Calculated properties

Within r2SCAN+D3(BJ), neutral V_Br in BrOSb (No. 129) (calculated in a cell of 24 atoms) (remark: doubtful: the moment doesn't fit the electron count, so bands are partly filled on this k-mesh) is found to have a net μ_spin per cell of 0.630 μB and a maximum local spin moment of 0.039 μB.
the ordered Zr0.5Ti0.5Si2 (110) surface (No. 22) (8.6 Å thick film) was studied in r²SCAN, where its E_vac − EF equals 3.98 eV.
CdGa2In2MgO8 (No. 6) was studied in GGA-PBEsol, where its mean bond length at the Mg site for 4-fold coordination equals 1.974 angstrom and its mean bond length at the Cd site for 4-fold coordination equals 2.160 angstrom.
Within GGA-PBEsol, the ordered Sn0.25Si0.75 (11-20) surface (No. 156) (H-terminated 6.0 Å slab) is found to have an ionization energy of 5.10 eV.
The (100) surface of Cu3Se2 (P-421m) (12.5 Å film) was studied in vdW-DF2, where its E_vac − EF equals 5.60 eV.
Experimentally, the (100) surface of Ga2O3 (C2/m) has an electron affinity of 4 eV (single crystal, (100) face, photoemission spectroscopy). Within WC, the (100) surface of beta-Ga2O3 (C2/m) (17.9 Å film) is found to have an electron affinity (EA) of 5.14 eV.
Within LAK, neutral V_N (next to 1 Al, 1 Ga and 4 Sc) in AlGaN4Sc2 (No. 123) (calculated in a cell of 32 atoms) is found to have a theoretical largest energy gap near the Fermi level of 1.271 eV and a theoretical HOMO-LUMO gap of 0.000 eV.
Within GGA-PBE, the LiZn (110) surface (No. 221) (4.3 Å thick film) (remark: doubtful: it includes the strain energy of another functional's geometry) is found to have a γ_surf of 0.56 J/m2.
Within GGA-PBEsol, CN2Ti3 (No. 65) is found to have a formation energy of -1.64 eV per atom.
Within PBE+D3(BJ), Mo2NbS8Ti (No. 156) is found to have an a of 3.220 angstrom and a c of 23.81 angstrom.
Within RPBE, CdHgSeTe (R3m) (remark: doubtful: it includes the strain energy of another functional's geometry) is found to have a formation energy of -0.36 eV per atom.
Within optB88-vdW, a neutral In vacancy (12-fold site) in AuIn4 (I4/mmm) (25-atom cell, In-rich) (remark: doubtful: it includes the strain energy of another functional's geometry) is found to have an E_form of 0.05 eV.
In the lab, Ti (P63/mmc) shows a volume of 17.66 Å³/atom (diffraction). fcc Ti was studied in r²SCAN, where its mean atomic volume equals 17.3 Å3/atom.
Within LDA, N_O in ordered Mg0.5Zn0.5O (No. 166) (substituted fraction x = 1/14) (remark: doubtful: it includes the strain energy of another functional's geometry) is found to have a ΔE_sub of 5.26 eV.
Within r²SCAN, Li2ClF (P4/mmm) (remark: doubtful: the cell and its end members may not have kept one structure) is found to have an energy of mixing ΔE_mix (reference states: LiF and LiCl, both in space group Fm-3m) of 193.2 meV atom⁻¹.
the ordered Ga0.5Al0.5Sb (010) surface (No. 8) (5.6 Å thick film) was studied in GGA-PBE, where its average nearest-neighbor distance ⟨dNN⟩ equals 2.868 angstrom, its slab thickness between the outermost nuclei equals 3.545 angstrom and its minimum interatomic distance equals 2.803 angstrom.
Within GGA-PBE, the beta-CSi (110) surface (H-terminated 10.8 Å slab) is found to have an electron affinity (EA) of 3.26 eV.
Within GGA-PBE, the AuZr2 (100) surface (No. 139) (6.6 Å thick film) is found to have an average nearest-neighbor distance ⟨dNN⟩ of 2.913 angstrom, a slab thickness between the outermost nuclei of 4.731 angstrom and a minimum interatomic distance of 2.879 angstrom.
A (110)-oriented film of RuSc (approx. thickness 9 Å, Zr instead of the outermost Sc) was studied in PBE+SOC (remark: doubtful: the average over energy may be far from the value at the Fermi level itself, and can even change the other way), where its average DOS within approximately ±0.2 eV of the Fermi level equals 0.995 states/eV per atom.
Measurements on PtS2 (P-3m1) find a formation enthalpy of -108.8 kJ/mol. Within LDA, PtS2 (No. 164) (remark: doubtful: it includes the strain energy of another functional's geometry) is found to have a formation energy of -0.54 eV per atom.
Measurements on the (110) surface of InP (F-43m) find an electron affinity of 4.4 eV ((110) face, derived from the photoelectric threshold). the InP (110) surface (10.4 Å thick film) was studied in PBE+D3(BJ), where its electron affinity (EA) equals 3.87 eV.
Cl6CsInLiRb (No. 160) was studied in r2SCAN+D3(BJ) (remark: doubtful: it includes the strain energy of another functional's geometry), where its energy of mixing ΔE_mix (reference states: Cs2LiInCl6 and Rb2LiInCl6, both in space group R-3m) equals 1.604 meV atom⁻¹.
the B2NbTi (010) surface (No. 38) (4.9 Å thick film) was studied in r²SCAN, where its average nearest-neighbor distance ⟨dNN⟩ equals 2.036 angstrom, its slab thickness between the outermost nuclei equals 3.152 angstrom and its minimum interatomic distance equals 1.743 angstrom.
Within BLYP, an ultrathin sheet of C is found to have an E_vac − EF of 3.87 eV.
In the lab, HfO2 (phase not stated) shows an electron affinity of 2.5 eV. Within optB88-vdW, the HfO2 (100) surface (No. 137) (9.0 Å thick film) is found to have an electron affinity (EA) of 2.11 eV.
Experiment gives As2Pt (Pa-3) a formation enthalpy of -176 kJ/mol, or -0.607 eV per atom (give or take 0.051, at 298 K, from decomposition pressures by torsion effusion). As2Pt (No. 164) was studied in GGA-PBE, where its formation energy equals -0.19 eV per atom.
Within LAK, ordered AlAs0.25P0.75 (No. 215) is found to have a formation energy of -0.71 eV per atom.
BiLu2Pt2Sb (No. 160) was studied in GGA-PBEsol, where its mean atomic volume equals 22.9 Å3/atom.
Sc3InGa2N6 (R3) was studied in MACE-MPA-0 (machine-learned potential), where its K0 equals 116 GPa.
Experiment gives MoS1.5Se0.5 (alloy, P63/mmc) an optical gap of 1.79 eV (1 layer, photoluminescence). ordered MoS1.5Se0.5 (No. 164) was studied in GFN1-xTB (tight binding) (remark: doubtful: it relaxed to a cell whose proportions differ from the given one's by over 8%), where its theoretical largest energy gap near the Fermi level equals 0.805 eV and its theoretical HOMO-LUMO gap equals 0.805 eV.
Within GGA-PBEsol, the lacunar spinel GaNb4Se8 (001) surface (15.5 Å thick film) is found to have an average DOS within approximately ±0.2 eV of the Fermi level of 0.443 states/eV per atom.
Cl_S in BCuS2 (No. 122) (substituted fraction x = 1/16) was studied in GGA-PBE, where its ΔE_sub equals 1.44 eV.